First-principles data

Calculations on SiGe in Pmm2 (+3% biaxial strain in the (001) plane, other dimensions held) with B3LYP yield a calculated smallest direct gap of 1.644 eV.

With PBEsol, we obtain for Cs3Bi in Fm-3m (at 2 GPa) a volume of 42.3 Å³/atom.

With WC, we obtain for Nb6CoCu in Pm-3 (on the lattice of Mo6CoCu) (remark: doubtful: the average over energy may be far from the value at the Fermi level itself, and can even change the other way) a density of states within about 0.2 eV of the Fermi level of 0.896 states/eV per atom.

Calculations on ordered Mg0.25Hg0.5Zn0.25Se in I-42m with PBEsol (remark: doubtful: the gap is so narrow that the bands may be inverted) yield an electron effective mass of 0.04 m_e.

With PBE, we obtain for W2CoB2 in Immm (+1% uniaxial strain along [100], other dimensions held) a calculated band gap of 0.00 eV.

With LDA, we obtain for ordered MoSe0.5Te1.5 in P3m1 (remark: doubtful: it includes the strain energy of another functional's geometry) a formation energy of -0.33 eV/atom.

With r²SCAN, we obtain for Sr2HfPbO6 in Fm-3m a calculated smallest direct gap of 3.247 eV.

Calculations on PtPdGe2 in P21/m (-3% uniaxial strain along [010]) with PBEsol yield a longest distance from Pd to its first shell of neighbours of 3.011 Å and a mean transverse strain of 1.250 %.

With r²SCAN, we obtain for TiSn2GeO8 in Cmm2 (on the lattice of HfSn2GeO8) a calculated smallest direct gap of 2.425 eV.

With PBEsol, we obtain for Si2GeO6 in C222 (+1% uniaxial strain along [100]) a longest distance from Si to its first shell of neighbours of 1.621 Å and a mean transverse strain of -0.353 %.

Calculations on alpha-GeS (+3.6% biaxial strain in the (100) plane) with r2SCAN+rVV10 yield an energy relative to the unstrained cell of 14.72 meV/atom and a mean in-plane stress, positive in tension of 2.933 GPa.

Calculations on VHfTaC3 in P-3m1 with PET-OMat-S (machine-learned potential) yield a lowest optical phonon at the zone centre (negative if imaginary) of 73.17 cm⁻¹.

Calculations on an isolated sheet of Sn3PtS8 with PBE yield a mean distance to the nearest neighbour of 2.487 Å, a height between the outermost atoms of 2.997 Å, a lattice constant a of 7.333 Å and a mean distance from the Pt site to its 6 nearest neighbours of 2.411 Å.

With PBE+D2, we obtain for Mn2PI in P-6m2 (remark: not the ground state) a magnetic moment of 1.57 μB/atom.

Calculations on InAl2P3 in P3m1 (-2.4% biaxial strain in the (0001) plane) with HSE06 yield a calculated band gap of 1.69 eV.

With PBE+D3(BJ), we obtain for SnMoS2Se2 in P3m1 a formation energy of -0.39 eV/atom.

With PBE, we obtain for Cs2SnPbCl6 in P4/mmm a hole mass (harmonic mean over directions) of 0.141 m_e.

With GLLB-SC, we obtain for an isolated sheet of ordered W0.25Mo0.75S2 (+3% uniaxial strain along a shortest lattice vector) a hole mass (harmonic mean over directions) of 1.868 m_e.

Calculations on ordered Ga0.5Al0.5N in P3m1 with MACE-MPA-0+D3(BJ) (machine-learned potential) yield a volume of 10.9 Å³/atom.

With r2SCAN+rVV10, we obtain for MoVP2Br2 in P-6m2 (on the lattice of MoVP2Cl2) a mean distance to the nearest neighbour of 2.502 Å and a mean distance from the Br site to its 3 nearest neighbours of 2.617 Å.

Calculations on hexagonal close-packed Ag (started as hcp) with AM05 yield a density of states within about 0.2 eV of the Fermi level of 0.289 states/eV per atom, a mean Fermi velocity of 12.89 10⁵ m/s and an energy relative to the R-3m structure of 2.38 meV/atom.

Calculations on NbP in I41md with PET-OMAD-S (machine-learned potential) yield a formation energy of -1.10 eV/atom.

With PW91, we obtain for a sheet of Ga2SeS (remark: doubtful) an ionization potential of 6.23 eV.

With r²SCAN, we obtain for CuCdInO3 in P3m1 a volume of 12.3 Å³/atom.

Calculations on MnSnTa2O8 in C2/m (spins alternating (001) planes) with PBEsol yield a magnetic moment of 0.00 μB/atom.

With GW (G0W0 from PBE), we obtain for Ga2AlP3 in P3m1 a calculated band gap of 2.23 eV.

With r²SCAN, we obtain for HfTaW in Imma a density of states within about 0.2 eV of the Fermi level of 1.103 states/eV per atom.

Calculations on ZnSiN2 in R3m with PBEsol+D3(BJ) yield an electron effective mass of 0.24 m_e.

With LDA, we obtain for Mg2Ge2N3Cl3 in R3 (+3.6% biaxial strain in the (10-10) plane, other dimensions held) an electron effective mass of 0.32 m_e.

Calculations on ordered HfSi0.5Ge0.5Te4 in Pmmm with r²SCAN yield a formation energy of -0.27 eV/atom.

Calculations on an isolated sheet of PbSe (-2% biaxial strain in its plane) with PBEsol yield an electron effective mass of 0.10 m_e.

Calculations on FeCoNi in Imm2 with SevenNet-l3i5 (machine-learned potential) yield a shear modulus (Hill average) of 67.16 GPa, a Young's modulus (Hill average) of 182.8 GPa, a Poisson's ratio (Hill average) of 0.361, a longitudinal speed of sound in a polycrystal of 5.931 km/s, a transverse speed of sound in a polycrystal of 2.766 km/s and an elastic Debye temperature of 417.7 K. In experiments on FeCoNi (alloy, Fm-3m), the Poisson's ratio is 0.34 (isotropic average from single-crystal sound velocities). In experiments on FeCoNi (Fm-3m), the Young's modulus is 162 GPa (polycrystal). In experiments on FeCoNi (fcc, Fm-3m), the shear modulus is 62.1 GPa.